Zr₃Zn (I4/mmm)
functional: vdW-DF3-opt2
volume: 20.1 Å³ per atom

MnAlGe (I4mm)
functional: BEEF-vdW
theoretical E_gap: 0.41 eV
measured: MnAlGe (P4/nmm): band gap = 0 eV (metallic, no gap)

RbKZnO₂ (I4mm)
functional: HISS
theoretical smallest direct gap: 4.082 eV

Mg₂Zn₂STe₃ (Pmm2)
functional: MACE-MPA-0 (machine-learned potential)
lowest zone-center optical phonon frequency (negative if imaginary): 43.21 cm⁻¹

LiSr₂O₆I (R-3)
functional: r2SCAN
crystal density: 5.417 g/cm^3
mean distance to the closest neighbouring atom: 2.046 angstrom
length of lattice vector a: 5.618 angstrom
lattice constant c: 13.63 angstrom
mean bond length between the Li site and its 6 nearest neighbours: 2.105 angstrom

CuAgGa₂S₂Se₂ (P1)
functional: GW (G₀W₀@r²SCAN)
theoretical smallest direct gap: 1.331 eV

NiWO₄ (P2/c)
functional: HSE06
remark: not the ground state
shortest W–neighbor distance in the first coordination shell: 1.789 angstrom
distance from W to its farthest first-shell neighbor: 2.115 angstrom

Sc₃Pd₂Ru (P4/mmm)
functional: PBEsol
basal-plane ρλ: 13.94 10⁻¹⁶ Ω m²
ρ_0λ along c: 7.974 10⁻¹⁶ Ω m²
ν_VRH: 0.349
speed of sound (longitudinal, polycrystalline): 5.131 km s⁻¹
polycrystalline transverse sound velocity: 2.472 km s⁻¹
Debye characteristic temperature from elastic data: 322.7 K

InAsSSe₃ (P1)
functional: PBEsol
electron effective mass m*: 0.69 m₀

Ag₂HgGeS₂Se₂ (Fmm2)
functional: r2SCAN
remark: doubtful: the gap is so narrow that the bands may be inverted
direction-averaged hole mass m_h (harmonic mean): 0.141 m₀

ZnPb₃Te₄ (P-43m)
functional: HSE06
formation energy from the elements: -0.29 eV per atom

Pb₂Cd₃STe₄ (R3m)
functional: rMS-RPBEl
volume: 38.4 Å³ per atom

ZrTiHfS₆ (Cm)
functional: LDA
theoretical E_gap: 0.35 eV

Lu₂S₂Te (Immm)
functional: DD-r²SCANH
theoretical smallest direct gap: 3.270 eV

AgTeS (P1)
functional: PBEsol
electron effective mass m*: 0.36 m₀

L12 Fe₃Pt, +3% isotropic strain within the (111) plane
functional: HSE06
remark: doubtful: the cells may be in different spin or electronic states, so their differences needn't come from the stated change
lowest zone-center optical phonon frequency (negative if imaginary): 154.5 cm⁻¹